Formula; Symmetry; Case; measured; Method; Cell volume per atom [Å³ per atom]
hexagonal B2NP; P-6m2; -; -; optB88-vdW; 12.5
monoclinic ordered Si0.5Ge0.5; Pm; +1% biaxial strain in the (001) plane; -; GGA-PBE; 22.4
tetragonal HfGeO4; I41/a; +0.75% uniaxial strain along [110]; unstrained HfGeO4 (I41/a): volume 10.34 Å³/atom (diffraction); SevenNet-0 (machine-learned potential); 10.6
rhombohedral ZrSi3O8; R3m; at 1.5 GPa; -; LDA; 19.3
γ′-Co3Ta; -; -; volume 12.36 Å³/atom (diffraction); AM05; 11.5
monoclinic NiTi7Si8; Cm; -4.5% biaxial strain in the (001) plane; -; SevenNet-l3i5 (machine-learned potential); 14.3
orthorhombic SnSi3C2Ge2; Pmm2; -; -; GFN1-xTB (tight binding); 17.0
trigonal ZnCd2MgS4; P3m1; -; -; GGA-PBEsol; 22.8
PtPdSi2; Pmc21; -3% biaxial strain in the (001) plane; -; SevenNet-0 (machine-learned potential); 15.1
ZrMoN2; P-6m2; +2% biaxial strain in the (0001) plane; -; GGA-PBEsol; 11.2
Ni2AuIn3; Cmmm; -; -; LDA; 17.9
wurtzite CdTe; P63mc; -; CdTe (F-43m): volume 34.01 Å³/atom (diffraction); GGA-PBE; 35.9
tetragonal AlSrP; P4/nmm; -; -; GGA-PBEsol; 26.1
monoclinic CoGe; C2/m; -; -; GGA-PBE; 13.6
monoclinic Cr2NaKSe4; C2/m; spins alternating (010) planes; -; GGA-PBEsol; 21.3
paraelectric NbLiO3; -; at 3 GPa; NbLiO3 (R-3c) at ambient pressure: volume 10.29 Å³/atom (diffraction); GGA-PBEsol; 10.4